trigonal Sn3SSe5 in P3m1, No. 156 by rev-vdW-DF2 -> calculated direct gap Eg,dir 0.782 eV; vs measured: Sn3SSe5 (alloy, P-3m1): optical gap = 1.41 eV (300 K, piezoreflectance)
ottemannite Sn2S3, under biaxial strain of +1% in the (010) plane by DFT (r2SCAN) -> harmonic mean of the directional hole effective masses 0.733 m₀
cubic AlCoMnNb in F-43m, No. 216, -1.5% biaxial (001) strain at constant perpendicular cell length by DFT (r2SCAN) -> strain energy per atom 9.797 meV per atom, direction-averaged in-plane stress σip (positive for tension) -8.394 GPa
HfW in Cmmm by WC -> calculated E_gap 0.00 eV
trigonal ordered SnS0.5Se1.5 in P3m1, No. 156, under biaxial strain of +1% in the (0001) plane by HSE06@PBE -> calculated E_gap 1.06 eV
hexagonal VCu2MgO4 in P-6m2, No. 187, under biaxial strain of -1% in the (0001) plane by AM05+U (remark: doubtful) -> DOS within ~0.2 eV of EF 0.108 states/eV per atom
AgInOS in P3m1, at 2 GPa by DFT (PBE) -> unit-cell parameter a 3.735 Å, c 6.496 Å, ρ_calc 5.729 g/cm3, mean distance to the closest neighbouring atom 2.315 Å, minimum first-shell coordination distance d_min of O 2.213 Å, maximum distance from O to its first-shell neighbors 2.405 Å
Zr6FeTe2 in P-62m, -1.5% biaxial strain in the (0001) plane by MS2 -> DOS within ~0.2 eV of EF 0.897 states/eV per atom